| Crystal | Symmetry | System | expt. | Theory | Result |
|---|---|---|---|---|---|
| CdPdY | P-62m | - | - | GGA-PBEsol | density of states within about 0.2 eV of the Fermi level 0.735 states/eV per atom; shear modulus (Hill average) 24.31 GPa; Young's modulus (Hill average) 67.11 GPa; elastic constant C11 130.6 GPa; elastic constant C12 77.11 GPa; elastic constant C13 84.52 GPa |
| Pt2Ru2GeSi3 | Pm | - | - | r²SCAN | volume 14.5 Å³/atom |
| alumina | R3m | - | Al2O3 (phase not stated): band gap 8.7 eV | GW (G₀W₀@PBEsol) | theoretical band gap 6.66 eV |
| In3SbTe6 | R3m | - | - | PBE+D3(BJ) | density 6.733 g/cm³; mean distance to the nearest neighbour 2.967 Å; lattice constant a 4.280 Å; lattice constant c 57.45 Å; mean distance from the In site to its 6 nearest neighbours 3.016 Å |
| ScAlO3 | Cm | -0.8% uniaxial strain along [100] | - | HSE | theoretical band gap 4.93 eV |
| GaSb<sub>3</sub>Se<sub>2</sub>Te<sub>4</sub> | - | two-dimensional crystal | - | GGA-PBE | lattice constant a 4.237 Å; lattice constant b 7.126 Å; mean distance to the nearest neighbour 2.767 Å; height between the outermost atoms 7.645 Å |
| ordered Ga<sub>0.5</sub>Al<sub>0.5</sub>As | P3m1 | - | - | HSE06@PBE | theoretical band gap 1.64 eV |
| FeMnPd | P3m1 | - | - | SevenNet-0 (machine-learned potential) | volume 12.7 Å³/atom |
| willemite-II Si3N4 | I-43d | +1.12% shear strain between [001] and [110] | - | LDA | energy relative to the unstrained cell 0.813 meV/atom; shear stress 2.458 GPa |
| RuGa | P4/mmm | at 3 GPa | - | PW91 | density of states within about 0.2 eV of the Fermi level 0.923 states/eV per atom; mean Fermi velocity 4.665 10⁵ m/s |
| HfO<sub>4</sub>Sn | P-4m2 | P = 20 GPa | - | GGA-PBEsol | volume 10.3 Å³/atom |
| AlB2Sb2P | P3m1 | - | - | GGA-PBE | density of states within about 0.4 eV of the Fermi level 0.223 states/eV per atom |
| monoclinic wolframite scandium niobate | - | -1% equibiaxial strain in (001) | - | GGA-PBEsol | mean electron effective mass 1.70 m_e |
| wurtzite InAs | P63mc | - | InAs (wurtzite, P63mc): band gap 0.48 eV (nanostructure, 10 K, polarized photocurrent spectroscopy) | HSE | theoretical band gap 0.50 eV |
| Al4PAs2Sb | Amm2 | - | - | GGA-PBEsol | density 3.594 g/cm³; mean distance to the nearest neighbour 2.442 Å; lattice constant a 4.062 Å; lattice constant b 8.133 Å; lattice constant c 11.48 Å; mean distance from the Al site to its 4 nearest neighbours 2.490 Å |
| CuPt-ordered In2PAs | R3m | - | - | PET-OMat-S+D3(BJ) (machine-learned potential) | shear modulus (Hill average) 27.89 GPa; Young's modulus (Hill average) 72.21 GPa; elastic constant C11 101.8 GPa; elastic constant C12 40.30 GPa; elastic constant C13 33.14 GPa; elastic constant C33 110.0 GPa |